Calculations on Hf$_4$Ni$_7$Ge$_6$ (Im-3m) (at a pressure of 2.5 GPa) with PET-OMat-S (machine-learned potential) yield a cell volume per atom of 14.3 Å³/atom. With r2SCAN, we obtain for BaCa$_2$CuSnSiO$_8$ (P3) a DOS within ~0.4 eV of E$_F$ of 0.189 states/eV per atom, a DOS spin polarization near E$_F$ of -99.98 % and a highest spin magnetic moment among all atomic sites of 0.697 μB. Calculations on NaAuS (P6$_3$/mmc) with HSE06 yield a theoretical E$_g$ of 0.00 eV. Calculations on C$_5$H$_8$F$_4$N$_2$O (C2/c) (-0.75% (001) biaxial strain) with r²SCAN+D3(BJ) yield a unit cell dimension a of 10.05 Å, a cell parameter along the b axis of 10.45 Å, a cell length c of 6.834 Å, a ρ$_{calc}$ of 1.814 g/cm³, an average nearest-neighbor distance of 1.228 Å and a smallest first-neighbour distance of nitrogen of 1.410 Å. Experiment gives C5H8F4N2O (C2/c) a = 10.33, b = 10.607, c = 6.864 Å (93 K, on the paper's own axes). Calculations on Rh$_2$ZnPdBi$_8$ (Cmmm) with PET-OMAD-S (machine-learned potential) yield a cell volume per atom of 25.5 Å³/atom. With PBEsol, we obtain for Fe$_5$Pb$_2$Ge (I4/mmm) a net magnetization of 1.24 Bohr magnetons per atom. With WC, we obtain for delafossite AgInO2 (R-3m) a theoretical direct band gap of 0.975 eV. Experiment gives it a smallest direct gap of 3.0 eV (3-layer polytype, powder, diffuse reflectance). With PBEsol, we obtain for AuPd2Sn2 (Pmma) a DOS within ~0.2 eV of E$_F$ of 0.389 states/eV per atom. Calculations on GdAgS$_2$ (R-3m) with PBEsol yield a net magnetization of 1.75 Bohr magnetons per atom. Calculations on ThSeF$_2$ (Pmmn) with r2SCAN yield a ρ$_{calc}$ of 8.349 g/cm³, an average nearest-neighbor distance of 2.590 Å, a unit cell dimension a of 4.157 Å, a cell parameter along the b axis of 5.463 Å, a cell length c of 6.114 Å and a mean distance between the selenium site and the 16 closest atoms of 3.275 Å. Calculations on Ti$_4$Ag$_3$ (I4/mmm) with GAM yield a ΔH$_f$ of 0.04 eV/atom. Calculations on C$_4$H$_{12}$Br$_6$O$_4$Ta$_2$ (P-1) (at a pressure of 0.5 GPa) with rVV10 (remark: without LO-TO splitting) yield a highest optical phonon frequency at Γ of 3086 cm⁻¹. Calculations on VFe5Al4 (P4/mmm) with SevenNet-l3i5 (machine-learned potential) yield a ΔH$_f$ of -0.40 eV/atom. Calculations on YFe$_2$Sn$_2$ (I4/mmm) (with the lattice vectors of YPd$_2$Sn$_2$) with PBEsol yield a DOS within ~0.2 eV of E$_F$ of 1.291 states/eV per atom, a DOS spin polarization near E$_F$ of -64.22 % and a highest spin magnetic moment among all atomic sites of 2.382 μB. Calculations on BaYAg$_4$ (F-43m) with r2SCAN yield a cell volume per atom of 23.6 Å³/atom. Calculations on Na9PTe3 (Pm-3m) with PET-OMat-S (machine-learned potential) yield a cell volume per atom of 29.3 Å³/atom. With PBEsol, we obtain for rock-salt SrO (Fm-3m) a theoretical direct band gap of 3.274 eV. Experiment gives SrO (Fm-3m) a smallest direct gap of 5.79 eV (NaCl structure, 2 K, at X). With PBEsol, we obtain for Sr$_7$Bi$_3$O$_2$ (I4/mmm) a lowest ω$_{opt}$(Γ) (< 0 if imaginary) of 36.25 cm⁻¹. Calculations on Rb$_2$GeBr$_4$ (I4/mmm) (with the lattice vectors of Cs$_2$GeBr$_4$) with r2SCAN yield a Hill shear modulus of 7.38 GPa, a Hill-averaged Young's modulus of 18.17 GPa, a second-order elastic constant C$_{11}$ of 34.79 GPa, a second-order elastic constant C$_{12}$ of 3.20 GPa and a second-order elastic constant C$_{13}$ of 3.74 GPa. Calculations on Hg$_2$Cd$_6$S$_7$Se (P3m1) (+1% (11-20) biaxial strain) with Stillinger-Weber (force field) yield a strain energy E$_s$ of 1.927 meV per atom and a mean in-plane stress σ$_∥$ (positive = tensile) of 1.215 GPa. Calculations on PbH$_3$Cl (Cmc2$_1$) with HSE06+D3 yield a theoretical E$_g$ of 4.86 eV. Calculations on K$_3$MnCl$_5$ (I4/mcm) (spin polarization neglected) with LDA (remark: doubtful: it includes the strain energy of another functional's geometry) yield an energy relative to the FM-initialized state of 2697 meV per Mn atom. Calculations on Ge$_3$TeS$_3$Se$_2$ (P3m1) with r²SCAN+D3(BJ) yield a theoretical E$_g$ of 0.00 eV. With MACE-MPA-0 (machine-learned potential), we obtain for V$_2$NiRh (Cmcm) (+3% [100] uniaxial strain, lateral dimensions fixed) a strain energy E$_s$ of 7.578 meV per atom and a uniaxial normal stress (compression negative) of 6.058 GPa.